DFT results

Hf3PtS4Te4 (space group P2/m)
functional: DFT (LDA)
computed energy gap: 0.00 eV

Ti₂NbCo₂Al₃ (space group #25), neutral point defect Nb_Al (next to 4 Al, 2 Nb and 6 Ti), 32-atom supercell, referenced to the pure elements
functional: PET-OMat-S (machine-learned potential)
energy of formation: 0.61 eV

TiV2Sn (space group P42/mmc)
functional: DFT (r2SCAN)
average DOS within approximately ±0.4 eV of the Fermi level: 1.346 states/eV per atom

Cu₂ZnGeS₃Te (space group #8), neutral point defect Zn_Te, 32-atom supercell, referenced to the pure elements
functional: optPBE-vdW
remark: doubtful: it includes the strain energy of another functional's geometry
energy of formation: 0.99 eV

ordered Sn₀.₀₆₂₅Ge₀.₃₇₅Si₀.₅₆₂₅ (space group #6), point defect Pb_Si (site 1 of 9), 1/18 substitution
functional: DFT (LDA)
computed HOMO-LUMO energy gap ΔEHL: 0.000 eV

ZrNbCAs (space group #164)
functional: hybrid DFT (HSE06)
computed energy gap: 0.00 eV

(100)-oriented VW surface (space group #65), 7.7 Å thick film
functional: WC
average DOS within approximately ±0.2 eV of the Fermi level: 1.056 states/eV per atom
spin polarization near EF: 29.49 %
highest spin magnetic moment among all atomic sites: 1.723 μ_B

RuIr7 (space group Fm-3m), neutral Ru-on-Ir antisite (next to 12 Ir), 32-atom cell, Ir-rich
functional: DFT (r2SCAN)
energy of formation: -0.08 eV

LaY₂O₄I (space group #123)
functional: DFT (PBEsol)
mean atomic volume: 18.5 Å³ per atom

Sc₃Au₂AlZn₃ (space group #8)
functional: hybrid DFT (HSE06)
remark: doubtful: it includes the strain energy of another functional's geometry
mixing enthalpy with respect to C2/m Sc₃Au₂Zn₄ and C2/m Sc₃Au₂Al₄: -10.81 meV per atom

(11-20)-oriented HfTaCN surface (space group #166), 7.9 Å thick film
functional: vdW-DF2
WF: 4.26 eV

SrPt4As6 (space group C2/c), Si substituting for As (site 2 of 3), 1 in 24
functional: PET-OMat-S+D3(BJ) (machine-learned potential)
substitutional energy: 0.26 eV

Sc₂PBi (space group #166), point defect Hf_Sc, 1/14 substitution
functional: DFT (r2SCAN)
average DOS within approximately ±0.4 eV of the Fermi level: 0.358 states/eV per atom

Pt₆CuSb (space group #225), point defect Bi_Sb, 1/4 substitution
functional: r2SCAN+SOC
average DOS within approximately ±0.4 eV of the Fermi level: 0.707 states/eV per atom

PtPdSi2 (space group P21/m)
functional: DFT (r2SCAN)
computed energy gap: 0.00 eV

YSeO₃F (space group #11)
functional: DFT (r2SCAN)
mean atomic volume: 16.7 Å³ per atom

Sc₂CoSi₂ (space group #12), neutral point defect V_Sc (10-fold site), 30-atom supercell, referenced to the pure elements
functional: r2SCAN+rVV10
energy of formation: 3.85 eV

Zr8In2C3N3 (space group P-3m1), neutral N vacancy (site 2 of 2), 48-atom cell
functional: hybrid DFT (HSE06)
average DOS within approximately ±0.4 eV of the Fermi level: 0.263 states/eV per atom

(11-20)-oriented ZrNb₃CN₃ surface (space group #156), 6.1 Å thick film
functional: r2SCAN+SOC
average DOS within approximately ±0.2 eV of the Fermi level: 0.581 states/eV per atom

YRe4Si2 (space group P42/mnm), (001) surface, 4.1 Å film
functional: DFT (PBEsol)
surface energy per unit area: 3.03 J/m2

(010)-oriented V₅Ru₆Zn surface (space group #65), 12.6 Å thick film
functional: r2SCAN+SOC
WF: 4.90 eV

Ti₃RhZn₂ (space group #99)
functional: DFT (PBEsol)
remark: without LO-TO splitting
highest Γ-point phonon frequency: 298 1/cm

In₃GaPAs₃ (space group #1), neutral point defect V_In (next to 2 As and 2 P), 32-atom supercell, referenced to the pure elements
functional: hybrid DFT (HSE06)
remark: doubtful: it includes the strain energy of another functional's geometry
energy of formation: 4.77 eV

Pt₄NiAg (space group #123)
functional: DFT (PBEsol)
magnetic moment per atom: 0.23 μ_B/atom

sillimanite (Al₂SiO₅) (space group #62), point defect Li_Al (4-fold site), 1/8 substitution
functional: DD-r2SCANH
remark: doubtful
computed largest energy gap near the Fermi level: 4.806 eV
experimental value: undoped Al2SiO5 (Pnma): band gap = 9.1 eV (single crystal, XPS valence edge plus core-level electron energy loss onset)

InGa₆AsSb₆ (space group #1)
functional: DFT (PBEsol)
lattice parameter along the a axis: 4.321 angstrom
b lattice parameter: 4.322 angstrom
c lattice constant: 24.82 angstrom

MgIr₄Zn₂Ga (space group #123)
functional: hybrid DFT (HSE06)
average DOS within approximately ±0.4 eV of the Fermi level: 0.284 states/eV per atom

HfRh₆Si₄ (space group #187), neutral point defect V_Si (9-fold site), 33-atom supercell
functional: DFT (r2SCAN)
average DOS within approximately ±0.4 eV of the Fermi level: 0.431 states/eV per atom

Y₈GaP₃Se₄ (space group #166)
functional: DFT (r2SCAN)
average DOS within approximately ±0.4 eV of the Fermi level: 0.270 states/eV per atom

Ni₃Sb₂As₂ (space group #14)
functional: hybrid DFT (HSE06)
average DOS within approximately ±0.4 eV of the Fermi level: 0.366 states/eV per atom

KGaH (space group C2/m), potassium-site rubidium, 1-in-24 replacement
functional: r2SCAN+D4
computed HOMO-LUMO energy gap ΔEHL: 0.000 eV

Rb₂SSe₂ (space group #36)
functional: hybrid DFT (HSE06)
computed energy gap: 1.99 eV